Task: estimate the HSE06 result for Ag2 Pb1 S2 Te2 Zn1 (Fmm2).
Answer: V/N 28.5 A^3/atom

Task: estimate the BEEF-vdW result for BaMgCu2P2 (P-3m1).
Answer: V/N 19.2 A^3/atom

Task: estimate the MS1 result for C3 Ge1 Si4 (P-43m).
Answer: V/N 12.7 A^3/atom

As measured, unstrained TaV2 (Fd-3m) has a volume of 15.29 Å³/atom (diffraction).
Task: estimate the PET-MAD-S 1.6 (machine-learned potential) result for C15 TaV2 (Fd-3m) (+0.8% biaxial strain parallel to (111)).
Answer: V/N 15.0 A^3/atom

Task: estimate the PBEsol result for AcCuF6 (C2/m) (at 5 GPa).
Answer: V/N 12.0 A^3/atom

Q: What does r2SCAN give for P1 S1 Y2 (C2/m)?
A: The V/N is 22.1 A^3/atom.

Task: estimate the r2SCAN result for Ru1 Ti2 Zn1 (P4/mmm).
Answer: V/N 14.8 A^3/atom

Task: estimate the TM result for Hf4 Rh1 Zn1 (P4/mmm) (+1% biaxial strain parallel to (001)).
Answer: V/N 18.8 A^3/atom

Task: estimate the LDA result for Br3 Sn1 (C2/m).
Answer: V/N 35.7 A^3/atom

Q: What does PBEsol give for Br3 Cl1 Fr4 (Pm-3m)?
A: The V/N is 48.1 A^3/atom.

Task: estimate the LDA result for ZrTi2Pd (P4/mmm).
Answer: V/N 16.6 A^3/atom

Q: What does LDA give for Ga1 In1 S2 (Pmn21)?
A: The V/N is 20.3 A^3/atom.